Computed values

As measured, unstrained MgO (Fm-3m) has a shear modulus of 131 GPa. As measured, unstrained MgO (cubic, Fm-3m) has a Poisson's ratio of 0.175 (293 K, polycrystal average from single-crystal data). As measured, unstrained MgO (rock-salt, Fm-3m) has a Young's modulus of 300 GPa. When MgO (magnesium oxide) (under biaxial strain of -1% in the (001) plane) is calculated with PBEsol, the modulus of rigidity (Hill average) is 130.0 GPa, the Young's modulus (Voigt–Reuss–Hill average) is 309.4 GPa, the E$_{strain}$ is 2.004 meV atom⁻¹, the average in-plane normal stress (+ tensile, − compressive) is -3.474 GPa and the ν$_{VRH}$ is 0.190. We ran PET-OMAD-S (machine-learned potential) on ordered CuBr$_{0.25}$Cl$_{0.75}$ (#215) and found that its mean atomic volume is 19.3 A^3/atom. We ran PBEsol on PbGaSnH (P3m1) (remark: doubtful) and found that its N(E) within ~0.2 eV of E$_{F}$ is 0.166 states/eV per atom. When Y2SbP (P4/mmm) is calculated with PBEsol, the polycrystalline longitudinal sound velocity is 5.050 km s⁻¹, the isotropic aggregate V$_{S}$ is 2.944 km s⁻¹ and the Θ$_{D}$ (elastic) is 330.6 K. When WTaN2 (P3m1) is calculated with r²SCAN, the ΔH$_{f}$ is -0.45 eV atom⁻¹. In experiments on unstrained SiO2 (P42/mnm), the optical gap is 8.75 eV (single crystal, 290 K, optical absorption threshold). We ran PBEsol on beta-cristobalite SiO$_{2}$ (#122) (+2% biaxial strain in (001), no Poisson relaxation) and found that its computed minimum direct band gap is 5.671 eV. When Sc$_{2}$GaN$_{3}$ (scandium gallium nitride) (#139) is calculated with PET-OMAD-S (machine-learned potential), the mean atomic volume is 10.7 A^3/atom. We ran PBEsol on the Ir-Pt-Ni-Al compound IrPtNiAl$_{3}$ (#99) and found that its incompressibility is 206 GPa.